First-principles data

r2SCAN run on hexagonal Ca1 Cd1 O1 Se1 (P63mc) finished: cell volume per atom = 21.0 Å³ per atom
HSE06 run on orthorhombic Hf1 O2 (Pmn21) (remark: doubtful: it includes the strain energy of another functional's geometry) finished: heat of formation = -3.59 eV atom⁻¹; vs experimental value: Hf1 O2 (phase not stated): formation enthalpy = -3.924 eV/atom (298 K)
HSE06 run on Mg5OSe4 (I-4m2) finished: calculated minimum direct band gap = 3.631 eV
PBEsol+SOC run on tetragonal Ce1 O1 Sb1 Ta1 (P4/nmm) finished: net magnetic moment μ = 0.14 Bohr magnetons per atom
SG4 run on AlB2 (P6/mmm), -1.2% uniaxial strain along [11-20] (remark: without LO-TO splitting) finished: highest-frequency Γ mode without LO–TO splitting = 1025 cm⁻¹; vs experimental value: unstrained AlB2 (hexagonal AlB2-type, P6/mmm): highest zone-centre phonon = 980 cm⁻¹ (Raman scattering)
CHGNet 0.3.0 (machine-learned potential) run on monoclinic Ag4 Cs1 K1 Rb2 S4 (C2/m), +2% biaxial strain in the (100) plane finished: lowest optical phonon frequency at Γ (imaginary shown as negative) = 31.36 cm⁻¹
MACE-MPA-0 (machine-learned potential) run on orthorhombic In5 Sn1 (Cmmm) (remark: doubtful: it relaxed to a cell whose proportions differ from the given one's by over 8%) finished: bulk modulus K = 31 GPa
HSE06 run on orthorhombic Hf1 N4 Ti3 (Pmmm) finished: density of electronic states g(E) within roughly 0.2 eV on either side of the Fermi level = 0.292 states/eV per atom